formula; space group; case; expt.; theory; volume [Å³ per atom]
Al1 In1 Mg1 Te4; I4̄; -1% axial strain in the [100] direction; -; PBEsol+D3; 32
Cd1 S3 Zn2; I4̄m2; (001) biaxial strain, ε = +1.5%; -; DFT-LDA; 21
Cd2HgSe3; Cc; -1.5% biaxial strain in the (001) plane; -; Stillinger-Weber (force field); 27
Al1 B1 Ga1 Sb3; C222₁; -; -; DFT-LDA; 24
Ag2 Ni1 Sn1; P4/mmm; -; -; MACE-MPA-0 (machine-learned potential); 17
Ca6 S5; C2/m; -; -; MACE-MPA-0+D3(BJ) (machine-learned potential); 24
RbCuO2; Cmcm; -; volume 19.50 Å³/atom (diffraction); r2SCAN meta-GGA; 19
CsPbBiCl6; P312; -; -; r2SCAN meta-GGA; 39
Ge3 Se4 Si1 Th4; C2/m; -; -; r2SCAN meta-GGA; 24
N1 Ta1 Zr1; P4/nmm; -; -; DFT-LDA; 14
Be2 Cd1 Se2 Te1; Cmc2₁; -; -; PET-MAD-S 1.6 (machine-learned potential); 22
Hf1 Pt1 Si1; F4̄3m; -; Hf1 Pt1 Si1 (Pnma): volume 15.91 Å³/atom (diffraction); DFT-LDA; 18
Cl5 Sb1 Sr4; Immm; -; -; rMS-RPBEl; 35
La3 S4 Y1; Cmmm; -; -; PET-OMAD-S (machine-learned potential); 23
Al3 Ir2 Ni1 Ti3; P6̄2m; (0001) biaxial strain, ε = +1.5%; -; r2SCAN meta-GGA; 15
Zn5S3Te2; C2; -1.5% uniaxial strain along [010]; -; PET-OMat-S (machine-learned potential); 23